formula; space group; functional; formation energy [eV per atom]; measured
Pd₄Y₃; R-3; r2SCAN; -0.93; formation enthalpy = -650 kJ/mol (give or take 0.038, by direct-synthesis calorimetry)